Simulation summary

compound  symmetry  system  method  remark  result  observed
Mg2CdZn2Te5  C2  -  G0W0 with spin-orbit coupling  -  calculated band gap 2.7 eV  -
ScY₃O₆  Ia3̄  -  r2SCAN+rVV10  -  formation energy -3.9 eV per atom  -
AgSr₄Ba₁₁O₁₆  I4/mmm  -  r2SCAN0  -  net magnetic moment 0.0 μB per atom  -
CrTiAs₂  P3̄m1  -  r2SCAN  -  density 6.08 g/cm³; energy above competing phases -2 meV/atom; cohesive energy 4.21 eV/atom; states at Fermi level 0.36 per eV per atom  -
OsRuZr₂(331)  Fm3̄m  -  r2SCAN  -  work function 3.9 eV  -
hexagonal InNi₂  -  -  r2SCAN  -  density 9.45 g/cm³; energy above competing phases 143 meV/atom; cohesive energy 3.89 eV/atom; states at Fermi level 0.49 per eV per atom  -
Ta₅Ge₃(101)  I4/mcm  -  r2SCAN  -  work function 3.8 eV  -
TiMgN₂  I4₁/amd  -  HSE06  -  calculated least direct gap 0.75 eV  -
Ga₁₈Ca₁₈TeSe₁₇S₂₇  P3m1  -  vdW-DF-cx  -  net magnetic moment 0.0 μB per atom  -
ZnBeSi₂As₄  I4̄  Au replacing Be  r2SCAN, against HSE06's band edges  -  defect's donor level, below the conduction-band bottom 1.69 eV; defect's acceptor level, above the valence-band top 0.63 eV; defect's deepest level, from the nearer band edge 0.63 eV; peak of the defect's emission 1.05 eV; defect's classical barrier to capture 3.25 eV  -
Ru2Ge3  P-4c2  -  HSE06  -  calculated least direct gap 0.77 eV  band gap 0.34 eV (tetragonal (high-temperature), high-temperature phase, from resistivity, resistivity vs temperature)
VCu₂RbS₄  Ama2  -  HSE06  -  calculated least direct gap 2.23 eV; calculated band gap with spin-orbit coupling 2.14 eV  band gap 1.45 eV (optical measurement)
PdMg₇Cu₁₆Ge₈Te₃₂(001)  I4̄2m  -  r2SCAN+rVV10  -  surface energy 0.5 J/m²  -
Sc₃PN  Pnma  -  r2SCAN  -  formation energy -1.5 eV per atom  -
Sn₂Hg₃Ag₄Se₉  Cm  -  r2SCAN+rVV10  -  volume 28 Å³ per atom  -
W₇SnSi₁₆O₄₈  C2  -  r2SCAN+U  -  formation energy -2.7 eV per atom  -
Cd₂Mg₆O  Fm3̄m  -  r2SCAN+rVV10  -  formation energy -0.6 eV per atom  -
InAg₃La₁₂Ge₄S₂₈  P3  -  r2SCANh  -  density 4.84 g/cm³; energy above competing phases 50 meV/atom  -
ScFe15Pt40  P1  (010) surface  r2SCAN  -  surface energy 2.0 J/m²  -
La16MnPd31B32C16  I-42m  no spin  r2SCAN  -  density 7.89 g/cm³; cohesive energy 5.92 eV/atom; states at Fermi level 0.35 per eV per atom  -
D-type Er₂Si₂O₇  -  -  r2SCAN  -  volume 13 Å³ per atom  volume 12.69 Å³/atom (diffraction)
Zn₃Mg₆Sr  P2₁/m  -  r2SCAN+rVV10  -  volume 22 Å³ per atom  -
GdSI  Pmmn  -  r2SCAN+rVV10  -  density 5.02 g/cm³; energy above competing phases 14 meV/atom; cohesive energy 4.97 eV/atom  GdSI (hexagonal, P-6): density 4.98 g/cm³ (X-ray density)
BaSm2Mo4O16  C2/c  (001) surface  HSE06, as a correction to r2SCAN  4f levels left out  electron affinity by HSE06 2.16 eV; ionisation energy by HSE06 at the most stable face 7.18 eV  -